Calculated properties

We ran DFT-r2SCAN on a substitutional W impurity at the Zr site (WZr) in ZrZn₃ [Pm3̄m] (1 in 8) and found that its N(E) within ~0.4 eV of EF is 0.542 states/eV per atom.
When AlGaTe₅ [P1] is calculated with PET-OMAD-S+D3(BJ) (machine-learned potential), the average volume per atom is 28.4 Å³ per atom.
We ran AM05 on a (0 0 1) slab of Au₅In₂ [C2/c] (3.8 Å film) and found that its workfunction is 3.67 eV.
When RuPtZnAl [F4̄3m] is calculated with PET-MAD-S 1.6 (machine-learned potential), the lowest optical-branch frequency at the BZ center (negative for an imaginary mode) is 168.4 cm-1.
We ran DFT-r2SCAN on the (001) surface of EuPtGe [P213] (6.5 Å film) and found that its γ_surf is 1.18 J m⁻².
We ran r2SCAN+SOC on a (112̄0) slab of ScInSe₂ [R3m] (5.7 Å film) and found that its electron affinity χ is 3.77 eV.
When a substitutional Cl impurity at the O site (Cl_O) in Mg₂VO₄ [Fd3̄m] (12.5% Cl) is calculated with DFT-r2SCAN, the spin polarization ratio near the Fermi energy is 100 % and the net spin magnetization integrated over the cell is 3 Bohr magnetons.
We ran TASK on AlNbO4 [P2/c] and found that its conduction-band effective mass is 1.63 m_0.
We ran DFT (LDA) on a (112̄0) slab of InSbSnS [R3m] (4.8 Å film) and found that its electron affinity χ is 3.97 eV.
When a neutral Cu vacancy (next to 6 Ca and 3 Mg) in CaMgCu [P31m] (27-atom cell) is calculated with DFT-HSE06, the N(E) within ~0.4 eV of EF is 0.512 states/eV per atom.
When a neutral Ir vacancy (5-fold site) in La2Ir3NiP4 [P-4m2] (40-atom cell, from the pure elements) is calculated with vdW-DF2 (remark: doubtful: it includes the strain energy of another functional's geometry), the E_form is 1.49 eV.
We ran DFT-HSE06 on Ag2Al2S3Te [C2] and found that its average volume per atom is 23.5 Å³ per atom.
When Pt₄ZnIn₂Ga [Fmm2] is calculated with DFT-r2SCAN, the average volume per atom is 16.1 Å³ per atom.
When Ca₃ZnMnO₆ [R3̄c] is calculated with DFT-r2SCAN (remark: not the ground state), the largest on-site spin moment is 2.610 Bohr magnetons. In experiments on Ca3ZnMnO6 (R-3c), the ordered moment is 2.43 μB (for Mn, neutron powder diffraction).
We ran AM05 on a substitutional Cu impurity at the Mn site (CuMn) in tetragonal perovskite potassium manganese fluoride [I4/mcm] (1 in 8) and found that its net spin magnetization integrated over the cell is 4 Bohr magnetons and its largest on-site spin moment is 4.476 Bohr magnetons.
When MnFeCo₂₀Ni₂ [Amm2] is calculated with DFT-r2SCAN (remark: doubtful: it includes the strain energy of another functional's geometry), the excess enthalpy over a mechanical mixture of Pmm2 FeCo₁₀Ni and Pmm2 MnCo₁₀Ni is -2.316 meV/atom.